Experimentally, unstrained RuGe (B20 cubic, P213) has a band gap of 0.15 eV (ceramic, electrical resistivity). optPBE-vdW gives monoclinic ruthenium germanide RuGe (space group No. 12) (+2% uniaxial strain along [001], other dimensions held) a calculated E$_g$ of 0.00 eV.
GGA-PBEsol gives trigonal strontium manganese fluoride SrMnF$_6$ (space group No. 149) an atomic volume of 15.2 Å³ per atom.
r2SCAN meta-GGA gives Ce2O2Cl5 (space group Cmmm) (remark: without LO-TO splitting) an ω$_{max}$(Γ) of 337 cm-1.
r2SCAN meta-GGA predicts that C9Si7 (space group P3m1) has an electronic density of states near the Fermi level (within about 0.4 eV) of 0.150 states/eV per atom.
optB88-vdW gives Rh5Fe (space group P4/mmm) (at 15 GPa) (remark: not the ground state) a total magnetic moment per atom of 0.35 Bohr magnetons per atom.
PBEsol+DMFT gives orthorhombic CoPd$_2$ intermetallic (space group No. 62) a largest screened d-shell local moment in the paramagnetic phase of 1.855 μB and a max. d-shell μ$_{inst}$ of 1.981 μB.
GGA-PBEsol gives tetragonal MgCd intermetallic (space group No. 123) a density of 5.519 g/cc, an average distance from each atom to its closest neighbor of 3.012 angstrom, a unit-cell edge length a of 3.250 angstrom, a unit cell dimension c of 3.895 angstrom and a shortest distance between cadmium and a neighbouring atom of 3.012 angstrom.
GGA-PBEsol predicts that Mg3N2 (space group P-3m1) (+1.5% biaxial strain in the (11-20) plane) has an electron effective mass of 0.16 m₀.
MACE-MPA-0 (machine-learned potential) gives tetragonal Hf$_2$FeCu intermetallic (space group No. 123) a lowest zone-center optical phonon frequency (negative if imaginary) of 56.51 cm-1.
HSE06 hybrid DFT predicts that hexagonal YRu intermetallic (space group No. 194) has a Θ$_D$ (elastic) of 289.8 K.
r2SCAN meta-GGA predicts that monoclinic Li$_2$SrGeS$_3$Se (space group No. 8) (on the lattice of Li2BaGeS3Se) has a directionally averaged hole effective mass (harmonic mean) of 0.915 m₀.
r2SCAN+rVV10 gives Hf2W7 (space group P-3m1) (-3% biaxial strain in the (0001) plane) an electronic density of states near the Fermi level (within about 0.2 eV) of 0.591 states/eV per atom.
GGA-PBEsol predicts that Tl4CdHgSi2S8 (space group P-42m) has an E$_{form}$ of -0.51 eV atom⁻¹.
RPA@r2SCAN gives trigonal RbAgSiH$_6$ (space group No. 149) (remark: doubtful: it includes the strain energy of another functional's geometry) an E$_{form}$ of 0.15 eV atom⁻¹.
HISS predicts that orthorhombic Fe$_2$CoNi$_4$ intermetallic (space group No. 44) (on the lattice of Fe2PtNi4) has a calculated E$_g$ of 0.00 eV.
GGA-PBEsol gives monoclinic Si$_2$CGe (space group No. 8) (+1.5% biaxial strain in the (001) plane) an atomic volume of 15.3 Å³ per atom.
PBEsol+SOC gives VOF (space group P41212) an electronic density of states near the Fermi level (within about 0.4 eV) of 0.677 states/eV per atom, a largest local magnetic moment (spin contribution) of 1.929 μB and a largest single-atom μ$_{orb}$ (magnitude) of 0.041 μB.
GGA-PBEsol predicts that tetragonal Cd$_4$MnS$_4$Se (space group No. 82) (spins alternating (001) planes) has a largest local magnetic moment (spin contribution) of 4.057 μB and an energy difference ΔE with respect to the ferromagnetically initialised state of -6.07 meV per Mn atom.
rVV10 predicts that CSe2 (space group P42/mnm) (at 1 GPa) has an enthalpy difference with respect to the R$\bar{3}$c structure of 19.14 meV atom⁻¹.
HSE06 hybrid DFT predicts that tetragonal Ti$_2$Fe$_2$Ir$_2$SnAl (space group No. 115) has a calculated E$_g$ of 0.00 eV.
BEEF-vdW gives HfSnTe4 (space group P-3m1) an atomic volume of 34.0 Å³ per atom.
Measurements on Fe (γ (fcc), Fm-3m) find an ordered moment of 0.7 μB (for Fe, approximate, metastable γ-Fe at low temperature). GGA-PBEsol gives A15 iron an electronic density of states near the Fermi level (within about 0.2 eV) of 1.153 states/eV per atom, a spin polarization near the Fermi level of 54.44 % and a largest local magnetic moment (spin contribution) of 2.134 μB.
PET-MAD-S 1.6 (machine-learned potential) predicts that NbSiSe (space group P4/nmm) (remark: doubtful: it includes the strain energy of another functional's geometry) has an E$_{form}$ of -0.78 eV atom⁻¹.
Measurements on MoB (I41/amd) find a formation enthalpy of -103.9 kJ/mol (powder, 298 K). optPBE-vdW gives MoB (space group I41/amd) an E$_{form}$ of -0.46 eV atom⁻¹.